Calculated properties

SnGe$_{5}$C$_{2}$ (R3m) was studied in optB88-vdW, where its density of states N(E) averaged over approximately E$_{F}$ ± 0.2 eV equals 0.113 states/eV per atom. Within HSE, ZnBe$_{3}$SeTe$_{3}$ (Pm) is found to have a computed E$_{g}$ (direct) of 2.285 eV and a harmonic mean of the directional hole effective masses of 0.297 m₀. Within PET-OMAD-S (machine-learned potential), YCaS$_{2}$ (P4/mmm) is found to have a bulk modulus of 79 GPa. Within GGA-PBEsol, CdTe is found to have an orientation-averaged phonon thermal conductivity at 300 K of 6.621 W/(m K) and a lattice thermal conductivity (κ$_{xx}$ + κ$_{yy}$ + κ$_{zz}$)/3 at 300 K with one isotope per element of 6.782 W/(m K). Experimentally, it has a thermal conductivity of 7.5 W/(m K) (300 K).